Simulation summary

[GFN1-xTB (tight binding)] Ga6PAs5 in Cm, -3% biaxial strain in the (010) plane, other dimensions held: ΔE vs. the undeformed cell = 18.88 meV per atom, ⟨σ_∥⟩ (tension positive) = -4.678 GPa
[AM05] SrAg6As2 in P4/mmm, no. 123, external pressure of 12 GPa: electronic DOS in a window of about ±0.2 eV centered on the Fermi energy = 0.335 states/eV per atom
[HISS] Ti3Al in P63/mmc, -2.4% biaxial strain in the (10-10) plane: atomic volume = 15.9 Å^3/atom [experiment: unstrained Ti3Al (P63/mmc): volume 16.72 Å³/atom (300 K, diffraction)]
[revTPSS] Y3C in R-3m, no. 166: electronic DOS in a window of about ±0.2 eV centered on the Fermi energy = 1.156 states/eV per atom, ⟨v_F⟩ = 1.799 10⁵ m/s